| formula | symmetry | case | experiment | functional | remark | result |
|---|---|---|---|---|---|---|
| BeZn3TeS3 | #44 | Cm-ordered, unlike-pair fraction 42% | - | GGA-PBEsol | - | median energy of the optical transitions 5.655 eV; energy relative to the R3m order 9.132 meV/atom; hole mass (harmonic mean over directions) 0.336 m_e |
| cubic CaTiO3 | Pm-3m | - | - | GGA-PBEsol | without LO-TO splitting | top optical phonon 589 cm⁻¹ |
| MnFe14Al | Cmmm | +0.5% uniaxial strain along [001] | - | r2SCAN meta-GGA | - | density of states within about 0.4 eV of the Fermi level 0.733 states/eV per atom; spin polarisation near the Fermi level -14.99 %; largest spin moment on one atom 2.591 μB |
| antifluorite magnesium germanide | #225 | using the Mg2Si cell parameters | - | PET-OMat-S (machine-learned potential) | - | lowest optical phonon at the zone centre (negative if imaginary) 213.6 cm⁻¹ |
| Pb3CdSe4 | #166 | - | - | r2SCAN+rVV10 | - | hole mass (harmonic mean over directions) 0.258 m_e; shear modulus (Hill average) 24.56 GPa; Young's modulus (Hill average) 64.65 GPa; elastic constant C11 87.28 GPa; elastic constant C12 43.24 GPa |
| Cr2Mn4Al3 | #164 | - | - | PET-OMat-S (machine-learned potential) | - | bulk modulus 148 GPa |
| Ag9Al5In | #146 | - | - | PET-OMAD-S (machine-learned potential) | without LO-TO splitting | top optical phonon 298 cm⁻¹ |
| Ti2NbCu6Al3 | #123 | -1.5% biaxial strain parallel to (001) | - | PBEsol+DMFT | - | calculated band gap 0.00 eV |
| C4H20Cl6Ir2O6 | #2 | -1.6% biaxial strain parallel to (001) | - | rVV10 | - | energy relative to the unstrained cell 0.584 meV/atom; mean in-plane stress, positive in tension -0.535 GPa |
| Ti2Nb4Ni9 | #12 | - | - | HSE12s | - | calculated band gap 0.00 eV |
| RhPdP | #129 | using the RhPdAs cell parameters | - | r2SCAN meta-GGA | - | elastic constant C33 192.2 GPa; elastic constant C44 12.47 GPa; Poisson's ratio (Hill average) 0.328 |
| Sr2SnH8 | #12 | +2% biaxial strain parallel to (001) | - | PET-OMAD-S (machine-learned potential) | - | energy relative to the unstrained cell 1.984 meV/atom; mean in-plane stress, positive in tension 1.070 GPa |
| Hg2Zn4S3Se3 | #156 | - | - | MACE-MPA-0+D3(BJ) (machine-learned potential) | - | elastic constant C44 16.33 GPa; Poisson's ratio (Hill average) 0.352; longitudinal speed of sound in a polycrystal 3.914 km/s; transverse speed of sound in a polycrystal 1.869 km/s; elastic Debye temperature 219.4 K |
| Sn2BO3Br | #150 | - | - | MACE-MPA-0 (machine-learned potential) | - | lowest optical phonon at the zone centre (negative if imaginary) 53.20 cm⁻¹ |
| ScMn2B6 | #71 | treated as non-magnetic | - | GGA-PBEsol | - | density of states within about 0.4 eV of the Fermi level 0.472 states/eV per atom; energy relative to the ferromagnetic start 15.01 meV per Mn atom |
| MgNb2Pt9 | #123 | - | - | DFT-LDA | - | density of states within about 0.4 eV of the Fermi level 0.532 states/eV per atom |
| ZnV2O6 | C2 | -3% uniaxial strain along [100], other dimensions held | ZnV2O6 (C2): optical gap 2.09 eV (from a Tauc plot for an indirect gap, at an unstated temperature, by diffuse reflectance, on a powder) | DD-r2SCANH | - | calculated band gap 4.75 eV |
| NiSe2 | P-3m1 | - | NiSe2 (Pa-3): formation enthalpy -115.5 kJ/mol (298.15 K, direct reaction calorimetry) | r2SCAN meta-GGA | doubtful: it includes the strain energy of another functional's geometry | energy of formation -0.32 eV per atom |
| BaHOI | #186 | - | - | HSE06 hybrid DFT | - | volume 26.6 Å³ per atom |
| ZrZnPbAl | #47 | - | - | HSE06 hybrid DFT | - | density of states within about 0.2 eV of the Fermi level 0.355 states/eV per atom |
| GeSiO3 | Pm-3m | - | - | MACE-MPA-0 (machine-learned potential) | - | volume 9.5 Å³ per atom |
| NbCo2NiSi5 | #156 | +1% [1-100] uniaxial strain | - | r2SCAN meta-GGA | - | volume 13.5 Å³ per atom |
| Zr5Te4 | I4/m | -1.5% biaxial strain in the (001) plane | - | r2SCAN meta-GGA | - | calculated band gap 0.00 eV |
| ZnIn3AsSe4 | #1 | P1-ordered, unlike-pair fraction 44% | - | HSE06 hybrid DFT | - | density 5.232 g/cm³; mean distance to the nearest neighbour 2.544 Å; lattice constant a 7.197 Å; lattice constant b 7.200 Å; lattice constant c 11.00 Å |